Computed values

* alpha-BiB3O6 [C2]: DFT (PBE) (remark: it relaxed far from the starting structure) unit-cell edge length a 6.887 Å, lattice parameter b 5.577 Å, length of lattice vector c 6.697 Å, ∠(a, c) 105.04 degrees; vs lab value: a = 7.116, b = 4.993, c = 6.508 Å (monoclinic, crystal structure from earlier work, on the paper's own axes)
* Th₂S₃ [Pnma]: HSE06+D3 calculated band gap 0.0 eV
* CoSb₂O₆ [P4₂/mnm]: r2SCAN+D4 (remark: in its own antiferromagnetic order) magnetization M 0.0 Bohr magnetons per atom
* rutile MnF₂, DFT+U geometry obtained with the r2SCAN functional: PBEsol with its own U and V spin moment at the Mn site 4.23 μB; vs lab value: ordered moment = 5 μB (rutile, for Mn)
* cubic double perovskite Sr₂AlNbO₆: HSEsol (remark: of the electrons alone, at long wavelengths) refr. index 2.01, birefringence magnitude 0.000
* Sr2InNbO6 [P21/c]: HSEsol (remark: of the electrons alone, at long wavelengths) refr. index 2.03, birefringence magnitude 0.00821
* TbMnO3 [Pnma]: DFT (PBEsol) (remark: 4f moments left out) spin moment at the Mn site 2.94 μB; vs lab value: ordered moment = 3.9 μB (single crystal, for Mn, 15 K, neutron diffraction)
* euclase (BeAlSiO₄(OH)): rVV10 elastic stiffness coefficient c33 299 GPa, elastic stiffness coefficient c44 100 GPa, elastic stiffness coefficient c66 73.6 GPa
* Na₃Sn₂ClF₆ [R3̄c], single point on the r2SCAN geometry: B3LYP calculated band gap 4.7 eV; vs lab value: optical gap = 3.88 eV (UV-vis-NIR diffuse reflectance edge)
* iridarsenite (IrAs2) [P21/c]: B3LYP calculated band gap 1.5 eV; vs lab value: optical gap = 1.0 eV (298 K, approximate)
* zinc-blende GaN [F-43m]: RPBE formation enthalpy -0.3 eV atom⁻¹; vs lab value: GaN (P63mc): formation enthalpy = -100 kJ/mol
* Cs₃Bi₂Br₉ [P3̄m1], r2SCAN+rVV10 optimized structure: G₀W₀@r2SCAN calculated smallest direct gap 4.15 eV; vs lab value: band gap = 2.5 eV
* orthorhombic Ba₂SiO₄ [Pnma]: B3LYP unit-cell edge length a 7.568 Å, lattice parameter b 5.901 Å, length of lattice vector c 10.418 Å; vs lab value: a = 7.507, b = 5.811, c = 10.22 Å (powder XRD, on the paper's own axes)
* low-temperature GeS₂ [Fdd2]: PET-MAD (a learned potential that was trained on r2SCAN), at its own relaxed structure and not DFT's formation enthalpy -0.4 eV atom⁻¹; vs lab value: GeS2 (P21/c): formation enthalpy = -125 kJ/mol (at 298 K, by fluorine bomb calorimetry)
* Pb₄(BO₃)₂(SO₄) [P2₁/c]: DFT (PBE) volume 16 Å³ per atom; vs lab value: volume = 14.55 Å³/atom (294 K, diffraction)
* monoclinic Cu₆Sn₅: DFT-LDA G_iso 46.1 GPa, isotropic Young's modulus 121 GPa, isotropic Poisson ratio ν 0.311, elastic stiffness coefficient c11 179 GPa, elastic stiffness coefficient c12 73.8 GPa, elastic stiffness coefficient c13 71.6 GPa; vs lab value: shear modulus = 35.9 GPa (ultrasonic pulse-echo), Young's modulus = 112.3 GPa (nanoindentation), Poisson's ratio = 0.31 (ultrasonic pulse-echo)
* NdB6 [Pm-3m]: revTPSS formation enthalpy -0.5 eV atom⁻¹; vs lab value: formation enthalpy = -327 kJ/mol (at 298 K)
* szomolnokite (FeSO4·H2O) [C2/c]: PBE+U G_iso 23.7 GPa, isotropic Young's modulus 60.5 GPa, isotropic Poisson ratio ν 0.278, elastic stiffness coefficient c11 111 GPa, elastic stiffness coefficient c12 51.1 GPa, elastic stiffness coefficient c13 27.4 GPa
* rock-salt NaCl [Fm-3m]: optB88-vdW P-wave velocity 4.76 km/s, transverse speed of sound 2.77 km/s, Debye temperature θD 323 K; vs lab value: longitudinal speed of sound = 4.57 km/s (halite, polycrystal, pore-free evaporite rock, mean value), transverse speed of sound = 2.65 km/s (halite), Debye temperature = 321 K (cubic, single crystal)
* TiOCl [Pmmn]: r2SCAN+D3 volume 17 Å³ per atom; vs lab value: volume = 17.06 Å³/atom (diffraction)
* Cd₁₂Ge₁₇B₈O₅₈ [P4̄]: AM05 volume 11 Å³ per atom; vs lab value: volume = 11.02 Å³/atom (293 K, diffraction)
* Zn2P2S6 [C2/m]: SCAN formation enthalpy -0.5 eV atom⁻¹
* θ-CuAl₂: BEEF-vdW formation enthalpy -0.1 eV atom⁻¹; vs lab value: formation enthalpy = -9.75 kcal/mol (298 K)
* CsYHgSe₃ [Cmcm], r2SCAN+rVV10 optimized structure: G₀W₀@r2SCAN calculated band gap 2.8 eV; vs lab value: band gap = 2.54 eV (single crystal, (001) face, single-crystal optical absorption)